Ag2NiO2 (R-3m): calculated and measured properties

### Lattice constant a
| source | value | notes |
|---|---|---|
| DFT-PBE | 2.92 Å | calculated |
| DFT-PBEsol | 2.861 Å | calculated |
| experiment | 2.915 Å | diffraction |

### Lattice constant c
| source | value | notes |
|---|---|---|
| DFT-PBE | 25.15 Å | calculated |
| DFT-PBEsol | 24.8 Å | calculated |
| experiment | 24.031 Å | diffraction |

### Volume
| source | value | notes |
|---|---|---|
| r²SCAN+U | 11.91 Å³/atom | calculated |
| DFT-PBE | 12.38 Å³/atom | calculated |
| DFT-PBEsol | 11.72 Å³/atom | calculated |
| RPBE | 12.92 Å³/atom | calculated |
| DFT (r2SCAN) | 11.85 Å³/atom | calculated |
| experiment | 11.82 Å³/atom | diffraction |
| experiment | 11.82 Å³/atom | diffraction |